Crystal & Space group & Method & Result & experiment \\
\hline
ThCoSi3 & I4mm & DFT-r2SCAN & minimum cobalt–silicon bond distance d_min 2.27 Å; minimum thorium–silicon bond distance d_min 3.04 Å & - \\
Bi2NiTcO6 & P2_1/c & DFT-HSE06 & calculated min. direct gap 2.87 eV & - \\
Fe2CoPtN & P4/mmm & DFT-r2SCAN & optical absorption per unit volume of a small spherical particle in water between 400 and 700 nm 13 μm²/μm³; optical absorption per unit volume of a small spherical particle in water between 700 and 1350 nm 4.6 μm²/μm³ & - \\
Al8BC5 & R-3m & DFT-r2SCAN & mean net atomic charge of Al from Bader analysis 2.33 e; mean net atomic charge of B from Bader analysis -3.07 e; mean net atomic charge of C from Bader analysis -3.12 e & - \\
NiCl2·6H2O & C2/m & DFT-HSE06 & maximum absolute local magnetic moment on Ni (atomic-sphere integration) 1.72 μ_B & - \\
La2Au3Sb & Fmmm & DFT-HSE06 & calculated E_g 0.00 eV & - \\
Cd2PaNpO8 & Cmmm & DFT-HSE06 & calculated min. direct gap 2.57 eV; calculated fundamental gap including spin–orbit effects 2.26 eV; calculated lowest direct bandgap including spin-orbit interaction 2.30 eV & - \\
CrNbO4 & C2/m & DFT-HSE06 & calculated E_g 4.28 eV & CrNbO4 (alloy, P42/mnm): band gap = 2.39 eV (UV-vis diffuse reflectance) \\
Cu2PdSe4 & Imma & DFT-r2SCAN & volume per atom 19.8 Å3/atom & - \\
Ir4Zn2SnGe & P4/mmm & DFT-r2SCAN & optical absorption per unit volume of a small spherical particle in water between 400 and 700 nm 17 μm²/μm³; optical absorption per unit volume of a small spherical particle in water between 700 and 1350 nm 7.5 μm²/μm³ & - \\
Y7Ru2Te2 & Imm2 & DFT-r2SCAN & C11 116 GPa; C12 40.9 GPa; C13 53.1 GPa; C22 101 GPa; C23 41.9 GPa; C33 95.8 GPa & - \\
KNaMoBr6 & P-31c & r2SCAN+U+rVV10 & magnetisation μ_0M 0.079 T & - \\